DFT results

[mBEEF] K₂NbRuO₆ (space group Fm3̄m, cubic), neutral interstitial H atom, 40-atom cell: density of states N(E) averaged over approximately E_F ± 0.4 eV = 0.479 states/eV per atom
[mTASK] Co₃Ni₅ (space group Cmmm, orthorhombic): net spin moment = 1.22 μB/atom
[r2SCAN+SOC] TaTi₁₉Rh₁₂ (space group I4/mmm, tetragonal): density of states N(E) averaged over approximately E_F ± 0.4 eV = 0.795 states/eV per atom
[r2SCAN+SOC] Ti₄WAl₂C₃ (space group R3m, rhombohedral), neutral W-on-Ti antisite (site 3 of 4), 40-atom cell: density of states N(E) averaged over approximately E_F ± 0.4 eV = 0.376 states/eV per atom
[RS-DDH] ordered PbCd₃Se₂.₅Te₁.₅ (space group P1, triclinic), neutral vacant Te site (site 3 of 3), 32-atom cell: theoretical largest E_g near the Fermi energy = 1.618 eV, theoretical ε(lowest unoccupied) − ε(highest occupied) = 1.618 eV
[revTPSS] stannite Cu₂HgGeS₄ (space group I4̄2m, tetragonal), Ta incorporated on the Ge sublattice, 1 in 4 (remark: doubtful): cell spin magnetic moment = 0.333 μB, largest local magnetic moment (spin contribution) = 0.138 μB
[HSEsol] Pt2Ni3CuAl6 (space group Cm), Au substituting for Pt (next to 8 Al, 1 Cu, 4 Ni and 1 Pt), 1 in 6: density of states N(E) averaged over approximately E_F ± 0.4 eV = 0.207 states/eV per atom
[r2SCAN meta-GGA] (100)-oriented Ir₃Pt surface (space group I4/mmm, tetragonal), 3.8 Å film: average distance from each atom to its closest neighbor = 2.585 Å, slab thickness between the outermost nuclei = 2.265 Å, separation of the closest pair of atoms = 2.572 Å
[r2SCAN+D3(BJ)] BaGaBO₃F₂ (space group P6₃/m, hexagonal), Na incorporated on the Ba sublattice, 1 in 6: cell spin magnetic moment = 1 μB, largest local magnetic moment (spin contribution) = 0.067 μB
[MS-PBEl] Pd5AuIn3 (space group P63/mcm), neutral Au vacancy, 36-atom cell, from the pure elements (remark: doubtful: it includes the strain energy of another functional's geometry): E_form = 0.99 eV
[r2SCAN meta-GGA] SnGe2Si2C (space group Cm): theoretical density = 4.825 g cm⁻³, average distance from each atom to its closest neighbor = 2.175 Å, a = 12.68 Å, lattice parameter b = 3.685 Å, c = 5.391 Å, conventional unit cell angle β = 114.9 deg
[optB86b-vdW] (100)-oriented SrRuSb₂ surface (space group P4/nmm, tetragonal), 10.9 Å film (remark: doubtful: it includes the strain energy of another functional's geometry): surface energy γ = 1.13 J/m²
[v2-sregTM] (110)-oriented CrRh surface (space group P4/mmm, tetragonal), 7.4 Å film: net spin moment = 1.59 μB/atom
[DFT-LDA] Pt₃NiAl₅ (space group P3m1, trigonal), neutral Ni self-interstitial, 36-atom cell: density of states N(E) averaged over approximately E_F ± 0.4 eV = 0.535 states/eV per atom
[HISS] PdPS (space group Pbcn), sheet, 2 layers: theoretical minimum direct band gap = 2.816 eV; vs measured: bulk PdPS (Pbcn): optical gap = 1.38 eV (single crystal, 298 K, optical transmission)
[r2SCAN+rVV10] ZnNiGaO₄ (space group Imma, orthorhombic), Cd incorporated on the Zn sublattice, 1 in 4: density of states N(E) averaged over approximately E_F ± 0.4 eV = 0.175 states/eV per atom, DOS spin polarization near E_F = 99.86 %, cell spin magnetic moment = 4 μB, largest local magnetic moment (spin contribution) = 0.922 μB
[HSE06 hybrid DFT] CsPbBiCl₆ (space group P312, trigonal): theoretical minimum direct band gap = 4.403 eV
[optB88-vdW] (112̄0)-oriented niobium subcarbide surface (space group P3̄m1, trigonal), 4.7 Å film: work function = 3.24 eV
[HSE06 hybrid DFT] ordered Li₄Zn₀.₅Cd₀.₅N₂ (space group P2/m, monoclinic): theoretical bandgap = 1.62 eV
[HSE06 hybrid DFT] (010)-oriented WCrO₄ surface (space group Cmmm, orthorhombic), 6.7 Å film (remark: not the ground state): net spin moment = 0.67 μB/atom
[r2SCAN+SOC] ordered YSc₀.₅Al₀.₅N₂ (space group C2/m, monoclinic), La incorporated on the Y sublattice, 1 in 8 (remark: doubtful: the cells may differ in a second way, such as a distortion that only some of them made, so their differences needn't come from the stated change): substitutional energy = 1.57 eV
[DFT-LDA] α-NiS (space group P63/mmc): theoretical bandgap = 0.00 eV; vs measured: band gap = 0.15 eV (hexagonal NiAs-type, low-temperature phase, single crystal, optical reflectivity)
[DFT (PBEsol)] Zr₂PdSb₃ (space group P4̄m2, tetragonal): theoretical bandgap = 0.00 eV
[DFT-LDA] YVO3 (space group Pnma): density of states N(E) averaged over approximately E_F ± 0.4 eV = 0.483 states/eV per atom, DOS spin polarization near E_F = 95.27 %, largest local magnetic moment (spin contribution) = 1.969 μB; vs measured: ordered moment = 1.6 μB (distorted perovskite, below 71 K, for V, neutron scattering)